DFT results

We ran r2SCAN on orthorhombic GaInNa2H4 in Amm2, no. 38 (uniaxially strained by +2.4% along [001]) (remark: doubtful: two programs disagree under PBEsol) and found that its average electronic part of the relative permittivity is 6.227 and its long-wavelength index of refraction (isotropic average) is 2.495.
When CsCaSbCl6 in P312 is calculated with PBEsol+D3(BJ), the average electronic part of the relative permittivity is 2.841, the long-wavelength index of refraction (isotropic average) is 1.685 and the signed birefringence (nε − nω) is -0.120.
When chalcopyrite MgSiP2 in I-42d is calculated with r2SCAN+D3(BJ)-ATM, the average electronic part of the relative permittivity is 7.713 and the long-wavelength index of refraction (isotropic average) is 2.777. When it is measured, the electronic permittivity is 7.423 (single crystal, in the basal plane, ellipsometry).
We ran PBEsol on monoclinic Al3PAsSb in Cm, no. 8 (remark: doubtful) and found that its average electronic part of the relative permittivity is 10.10 and its long-wavelength index of refraction (isotropic average) is 3.178.
We ran r2SCAN+D4 on BiSbIn2O6 in Pmn21 and found that its average electronic part of the relative permittivity is 5.537 and its long-wavelength index of refraction (isotropic average) is 2.353.
We ran PBEsol on hexagonal LuYLa2O6 in P-6m2, no. 187 and found that its average electronic part of the relative permittivity is 3.697, its long-wavelength index of refraction (isotropic average) is 1.923 and its signed birefringence (nε − nω) is 0.263.
When rhombohedral MgAsO3 in R-3, no. 148 is calculated with r2SCAN, the average electronic part of the relative permittivity is 4.997, the long-wavelength index of refraction (isotropic average) is 2.235 and the signed birefringence (nε − nω) is -0.073.
We ran r2SCAN on BaSe3 in Aea2 (remark: doubtful) and found that its average electronic part of the relative permittivity is 5.785 and its long-wavelength index of refraction (isotropic average) is 2.405.
We ran PBEsol on monoclinic Ga4Ba2Te3Se5 in Pm, no. 6 (remark: doubtful) and found that its average electronic part of the relative permittivity is 7.340 and its long-wavelength index of refraction (isotropic average) is 2.709.
When orthorhombic CdSrF4 in Cmc2_1, no. 36 is calculated with r2SCAN, the average electronic part of the relative permittivity is 2.289 and the long-wavelength index of refraction (isotropic average) is 1.513.
We ran r2SCAN on monoclinic SnCa2Ba3S6 in C2, no. 5 (fixed Ba3Pb2SnS6 cell) and found that its average electronic part of the relative permittivity is 5.068 and its long-wavelength index of refraction (isotropic average) is 2.251.
When orthorhombic GaLiSTe in I2_12_12_1, no. 24 is calculated with r2SCAN, the average electronic part of the relative permittivity is 5.798 and the long-wavelength index of refraction (isotropic average) is 2.408.